formula  symmetry  case  method  result  experimental value
AuInSb  I4mm  -  DFT (r2SCAN)  crystal density 10.28 g/cm3; mean nearest-neighbor separation 2.999 Å; a-axis lattice constant 3.287 Å; lattice constant c 12.97 Å; average distance from the Au site to its 12 nearest neighbors 3.106 Å  -
rhombohedral Zn<sub>6</sub>S<sub>5</sub>Te  R3  -  DFT (r2SCAN)  electron effective mass 0.19 m_e  -
monoclinic ordered Sr<sub>0.5</sub>Ca<sub>1.5</sub>RuGa  Cm  -  hybrid DFT (HSE06)  computed band gap 0.00 eV  -
tetragonal SrHfO3  I4/mcm  +1.5% uniaxial strain along [110], other dimensions held  DFT (LDA)  computed band gap 3.88 eV  unstrained SrHfO3 (cubic perovskite, Pm-3m): band gap = 6.1 eV
orthorhombic ordered Cd<sub>0.5</sub>Mg<sub>0.5</sub>Se  Cmc2<sub>1</sub>  -  DFT (r2SCAN)  electron effective mass 0.15 m_e  -
monoclinic AuAgK<sub>2</sub>Rb<sub>2</sub>Sb<sub>2</sub>  Pm  -  revM11  computed band gap 5.34 eV  -
monoclinic GeIn<sub>2</sub>S<sub>4</sub>  C2/m  -  DFT (r2SCAN)  mean atomic volume 22.3 Å^3/atom  -
trigonal cadmium zinc oxide Cd<sub>2</sub>ZnO<sub>3</sub>  P-3m1  -  DFT-PBEsol  near-Fermi-level density of states (DOS, window half-width ≈ 0.2 eV) 0.210 states/eV per atom  -
triclinic C<sub>6</sub>H<sub>6</sub>BIO<sub>2</sub>  P-1  -  r2SCAN+D3(BJ)  mean atomic volume 11.7 Å^3/atom  volume = 12.37 Å³/atom (193 K, diffraction)
trigonal Ga<sub>4</sub>In<sub>3</sub>BN<sub>8</sub>  P3m1  -  PET-OMAD-S (machine-learned potential)  mean atomic volume 12.2 Å^3/atom  -
montroydite (mercury(II) oxide)  -  -0.8% uniaxial strain along [010]  r2SCAN+D3(BJ)  mean atomic volume 16.1 Å^3/atom  unstrained HgO (Pnma): volume = 16.07 Å³/atom (diffraction)
GaAlN2  P63mc  -  DFT (LDA)  computed band gap 2.69 eV  -